Calculated properties

Q: What does r²SCAN give for orthorhombic tungsten monoboride (ε_[010] = +2.4%, uniaxial)?
A: The lowest optical phonon at the zone centre (negative if imaginary) is 144.5 cm⁻¹.

Q: What does SG4 give for Hf₂N₂S (space group I4/mmm)?
A: The bulk modulus is 138 GPa.

Task: estimate the r²SCAN result for In₂Ga₅As₆Sb (space group R3m).
Answer: lattice constant a 4.145 Å, lattice constant c 71.24 Å, density 5.402 g/cm³ and mean distance to the nearest neighbour 2.486 Å

Q: What does LDA give for Cu₂ZnGeSeSTe₂ (space group Cm)?
A: The density of states within about 0.2 eV of the Fermi level is 0.134 states/eV per atom.

Q: What does r2SCANh give for Al₂NP (space group Pmn2₁) (under biaxial strain of +2% in the (001) plane, other dimensions fixed)?
A: The calculated band gap is 1.13 eV.

Task: estimate the MACE-MPA-0 (machine-learned potential) result for Sc2O2Te (space group P-3m1).
Answer: lowest optical phonon at the zone centre (negative if imaginary) 96.86 cm⁻¹

Task: estimate the PBEsol result for Cu₂FeSiS₄ (space group I-42m) (remark: not the ground state; without LO-TO splitting).
Answer: top optical phonon 474 cm⁻¹

Q: What does PET-MAD-S 1.6+D3(BJ) (machine-learned potential) give for Fr₂CuAgTiS₄ (space group C222) (ε_[010] = +1%, uniaxial)?
A: The volume is 27.2 Å³ per atom.

Task: estimate the r2SCAN+rVV10 result for RuPd3 (space group Pm-3m).
Answer: energy of formation 0.23 eV per atom

Task: estimate the r²SCAN result for NaAlGeO4 (space group I-4) (remark: without LO-TO splitting).
Answer: top optical phonon 889 cm⁻¹

Q: What does PBEsol+SOC give for Na2LaYSe4 (space group P2/m)?
A: The calculated smallest direct gap is 1.796 eV.

Q: What does HSE06 give for Cd4BeTe5 (space group R3m)?
A: The energy of formation is -0.52 eV per atom.

Q: What does r2SCAN+rVV10 give for SrBi₂S₄ (space group R-3m)?
A: The hole mass (harmonic mean over directions) is 0.934 m_e.

Q: What does PBEsol give for ordered Hg₀.₄Zn₀.₆S (space group R3m)?
A: The energy of formation is -0.54 eV per atom.

Task: estimate the r²SCAN result for Fe3Ge (space group Pm-3m).
Answer: density of states within about 0.2 eV of the Fermi level 0.392 states/eV per atom, mean Fermi velocity 5.318 10⁵ m/s, spin polarisation near the Fermi level 8.71 % and largest spin moment on one atom 2.745 μB
In experiments on it, the ordered moment is 2.2 μB (for Fe, magnetization and Mossbauer spectroscopy).

Task: estimate the r²SCAN result for ordered Sn₀.₆Ge₀.₄S₂ (space group P-3m1) (-0.8% equibiaxial strain in (0001)).
Answer: calculated band gap 0.98 eV